First-principles data

## NaBiSe$_2$(10$\bar{1}$1) surface (R$\bar{3}$m, No. 166)
r²SCAN+rVV10 results
γ$_{surf}$: 0.52 J m⁻²

## LiMgN (lithium magnesium nitride) (F$\bar{4}$3m, No. 216), (110) slab
DFT (r2SCAN) results
γ$_{surf}$: 1.33 J m⁻²

## Zr$_3$S(141) surface (P4$_2$/n, No. 86)
DFT (r2SCAN) results
workfunction: 3.66 eV

## LiNi2GaO4 (Cmmm)
r²SCAN+U results
calculated smallest direct band-gap energy E$_g$,dir: 4.12 eV

## CuZn$_2$GaTe$_4$(001) surface (I$\bar{4}$2m, No. 121)
DFT (r2SCAN) results
γ$_{surf}$: 0.46 J m⁻²

## AlSI (Pca2$_1$, No. 29)
DFT (r2SCAN) results
shear modulus μ: 9 GPa
Young's modulus E: 21 GPa

## Cu$_3$Ni$_4$ScO$_{12}$(110) surface (Im$\bar{3}$, No. 204)
DFT (r2SCAN) results
γ$_{surf}$: 1.21 J m⁻²

## BiBO$_3$ (bismuth orthoborate) (P2$_1$/c, No. 14)
DFT (r2SCAN) results
net magnetization: 0.00 μB per atom

## TaO(PO$_4$) (tantalum oxyphosphate) (Pnma, No. 62), ISPIN = 1
r²SCAN+U+rVV10 results
bulk modulus K: 154 GPa

## CaNi$_2$SiP (I4mm, No. 107)
DFT (r2SCAN) results
ρ$_{calc}$: 4.95 g/cm³
energy relative to competing phases: 24 meV/atom
cohesive energy: 4.70 eV per atom
DOS(E$_F$): 0.57 per eV per atom

## Bi2CoFeO6 (R3), (01-12) surface
DFT (r2SCAN) results
γ$_{surf}$: 0.75 J m⁻²

## BaMg$_2$Sb$_2$ (P$\bar{3}$m1, No. 164)
r²SCAN, harmonic results
softest optical mode frequency at the Γ point (r2SCAN, negative for an unstable mode): 72 1/cm
highest optical phonon frequency at the Gamma point calculated with r2SCAN without LO/TO splitting: 244 1/cm
lowest phonon frequency at cell-doubling wave vectors from r2SCAN (negative values denote imaginary modes): 43 1/cm
max. imag. phonon freq. (r2SCAN, listed as negative, 0 if none): 0 1/cm
maximum phonon frequency (r2SCAN): 266 1/cm
⟨ω$_{ph}$⟩ (r2SCAN): 139 1/cm

## CrFeP (Pnma)
DFT (r2SCAN) results
net magnetization: 0.00 μB per atom

## ω-Zr (P6/mmm), no spin
DFT (r2SCAN) results
bulk modulus K: 97 GPa
experiment: Zr (P6/mmm): bulk modulus = 104 GPa (ultrasonic interferometry at 6.9-10.9 GPa)

## ZrNi$_2$ZnAl$_4$ (I4/mmm, No. 139)
derived from ABINIT (r²SCAN) and from the RPA on formation and cohesion (on r²SCAN's orbitals) results
formation energy difference (RPA − DFT): 0.021 eV per atom

## La$_3$Ni$_2$Cu$_3$ (Cmcm, No. 63)
DFT (r2SCAN) results
shear modulus μ: 16 GPa
Young's modulus E: 44 GPa

## MgAl$_2$GeN$_4$ (I$\bar{4}$2m, No. 121)
AFQMC on cohesion (with the RPA's size correction) results
E$_{coh}$ (AFQMC): 5.17 eV per atom
proportion of the cohesion energy arising from correlation effects: 39 %

## SrIBr$_2$ (C2/m, No. 12)
r²SCAN+rVV10 results
bulk modulus K: 11 GPa

## MgZrN$_2$(001) surface (I4$_1$/amd, No. 141)
DFT (r2SCAN) results
γ$_{surf}$: 1.30 J m⁻²

## LiWO$_3$ (R3c, No. 161)
DFT (r2SCAN) results
net magnetization: 0.00 μB per atom

## Cd$_2$MnTe$_3$ (I$\bar{4}$m2, No. 119)
DFT (r2SCAN) results
formation energy: -0.57 eV per atom

## PdAl2 (Fm-3m), (311) surface
DFT (r2SCAN) results
γ$_{surf}$: 1.33 J m⁻²

## FeCo$_2$B(021) surface (Pnma, No. 62)
DFT (r2SCAN) results
γ$_{surf}$: 2.74 J m⁻²

## MgMnTe$_2$ (I$\bar{4}$2d, No. 122)
derived from the RPA on the spins' coupling (on r²SCAN+U's orbitals) results
ΔE$_{RPA}$ = E(FM) − E(lowest antiparallel order): 25 meV per magnetic atom

## Ti$_2$SnO$_6$ (P4$_2$/mnm, No. 136)
r²SCAN+U+rVV10 results
bulk modulus K: 231 GPa

## AgPdO$_2$ (P2/m, No. 10)
r²SCAN+rVV10 results
formation energy: -0.47 eV per atom

## TiPt$_6$Al (Fm$\bar{3}$m, No. 225)
DFT (r2SCAN) results
shear modulus μ: 107 GPa
Young's modulus E: 282 GPa

## V4GaC2 (Cmcm)
DFT (r2SCAN) results
calculated energy band gap: 0.00 eV

## Sc$_2$NbNi$_9$ (P4/mmm, No. 123)
DFT (r2SCAN) results
average volume per atom: 12.2 A^3/atom

## CuAu-I-type platinum manganese
DFT (r2SCAN) results
formation energy: -0.76 eV per atom

## Cu$_2$Mn$_3$TiS$_8$ (R$\bar{3}$m, No. 166)
DFT (r2SCAN) results
formation energy: -0.93 eV per atom

## CsLi$_2$(OH)$_3$ (P2$_1$/m, No. 11)
G0W0@r²SCAN results
calculated minimum direct gap minus fundamental gap from G0W0, excluding exciton binding: 0.00 eV